r2SCANh predicts that Pb3O4 (Pbam) has a computed band gap of 1.92 eV. In the lab, Pb3O4 (red lead, P42/mbc) shows a band gap of 2.25 eV.
optB88-vdW predicts that rhombohedral barium bismuth oxide (remark: doubtful: the cell's symmetry or starting geometry may have kept it from a lower structure) has a computed band gap of 0.23 eV.
DFT-PBEsol predicts that PdAu2AgIn (P3m1) has a computed band gap of 0.00 eV.
r2SCAN+D3(BJ) predicts that ZnS (P63mc) (at 5 GPa) has a computed band gap of 2.98 eV. In experiments on ZnS (phase not stated) at ambient pressure, the band gap is 3.8 eV (298 K).
RS-DDH predicts that YSc2AlN4 (R3m) has a computed band gap of 1.04 eV.
DFT-r2SCAN predicts that LaYO3 (P-3m1) (+2% uniaxial strain along [0001], other dimensions held) has a computed band gap of 4.49 eV.
r2SCAN+rVV10 predicts that Ge2SnSi5 (Cm) has a computed band gap of 0.20 eV.
DFT-HSE06 gives ordered WTiGe1.5Si2.5 (P4mm) a computed band gap of 0.00 eV.
r2SCANh gives ordered NaInS1.5Se0.5 (C2) a computed band gap of 2.97 eV. Experiment gives NaInS1.5Se0.5 (alloy, R-3m) a band gap of 2.89 eV (optical reflectance).
r2SCAN+SOC predicts that YTlGeI6 (P312) has a computed band gap of 2.57 eV.
DFT-HSE06 gives IrO2 (iridium(IV) oxide) (P4_2/mnm) (+1.5% axial strain in the [001] direction) a computed band gap of 0.00 eV. Experimentally, unstrained IrO2 (rutile, P42/mnm) has a band gap of 0 eV (metallic, no gap).
DFT-HSE06 predicts that Cs4Cu3AgPo4 (I-42m) has a computed band gap of 0.98 eV.
optB86b-vdW gives Ga5P4Sb (Cm) a computed band gap of 0.79 eV.
r2SCAN+rVV10 gives Zr2CO (R-3m) (6 GPa) a computed band gap of 0.00 eV.
DFT-PBEsol predicts that Cu2CdSnSeTe3 (Cm) (-3% axial strain in the [010] direction) has a computed band gap of 0.00 eV.
r2SCAN+D3(BJ)-ATM gives Zr2TiS3H3Br3 (Cm) a computed band gap of 1.62 eV.
HISS gives ordered Mg0.75Zn0.25S0.5Se0.25Te0.25 (Pm) a computed band gap of 3.35 eV.
DD-RSH-CAM gives KAuS (Cmcm) a computed band gap of 3.79 eV.
DD-r2SCANH predicts that Ba2CaZn3O3S3 (R3) (-3% biaxial strain in the (0001) plane) has a computed band gap of 4.74 eV.
r2SCAN+rVV10 predicts that TaNbCN (Imm2) has a computed band gap of 0.00 eV.
DFT-HSE06 predicts that SnSSe (I2_12_12_1) (using the GeSSe cell parameters) has a computed band gap of 2.39 eV. As measured, SnSSe (alloy, P-3m1) has a band gap of 1.59 eV (nanostructure, diffuse reflectance).
DFT-HSE06 predicts that Sc6Ir3NiPd2 (Cmmm) has a computed band gap of 0.00 eV.
r2SCANh predicts that HfTeHBr (Cm) has a computed band gap of 2.24 eV.
SCAN gives ordered Sn0.5Si0.5O2 (Cmmm) (15 GPa) a computed band gap of 3.64 eV.